{"formula": "BaLa2SnO6", "sg": "#146", "case": "-1.5% [0001] uniaxial strain", "xc": "WC", "theoretical band gap [eV]": 3.12}
{"formula": "Ba2HFI2", "sg": "#115", "xc": "DD-r2SCANH", "theoretical band gap [eV]": 5.61}
{"formula": "TiMoTe4", "sg": "#59", "xc": "HSE06", "theoretical band gap [eV]": 0.00}
{"formula": "BaSe3", "sg": "P-421m", "case": "at 1 GPa", "xc": "ωB97X", "theoretical band gap [eV]": 6.67, "expt.": "BaSe3 (P-421m) at ambient pressure: band gap = 1.6 eV (powder, optical absorption edge)"}
{"formula": "nitrogen", "sg": "#2", "xc": "GW (G0W0 from r2SCAN)", "theoretical band gap [eV]": 13.49, "expt.": "N2 (Pa-3): optical gap = 8.5 eV (film, 6 K, VUV absorption)"}
{"formula": "Pd6Ge2Si", "sg": "#189", "xc": "WC", "theoretical band gap [eV]": 0.00}
{"formula": "Ga2Al5P4Sb3", "sg": "#160", "case": "(11-20)-plane biaxial strain: +1.5%", "xc": "HSE06", "theoretical band gap [eV]": 0.38}
{"formula": "KScSe2", "sg": "P-3m1", "xc": "LDA+SOC", "theoretical band gap [eV]": 1.13}
{"formula": "AlInGaBAs4", "sg": "#6", "xc": "GW (G0W0 from r2SCAN)", "theoretical band gap [eV]": 0.95}
{"formula": "TiPdGe", "sg": "#189", "xc": "HSEsol", "theoretical band gap [eV]": 0.00}
{"formula": "Cu2CdGeTe4", "sg": "#121", "case": "-0.8% [001] uniaxial strain", "xc": "r2SCAN+D3(BJ)-ATM", "theoretical band gap [eV]": 0.17}
{"formula": "HfS", "sg": "F-43m", "xc": "M06-SX", "theoretical band gap [eV]": 0.00}
{"formula": "LuBrI2", "sg": "P21/m", "xc": "r2SCAN", "theoretical band gap [eV]": 2.92}
{"formula": "Fe2InGe", "sg": "#225", "xc": "mBEEF", "remark": "not the ground state", "theoretical band gap [eV]": 0.00}
{"formula": "VSe", "sg": "P63/mmc", "case": "+2% uniaxial strain along [0001], other dimensions held", "xc": "HSE06", "remark": "not the ground state", "theoretical band gap [eV]": 1.56}
{"formula": "germanium", "case": "under an applied pressure of 2 GPa", "xc": "HSE06", "theoretical band gap [eV]": 0.87}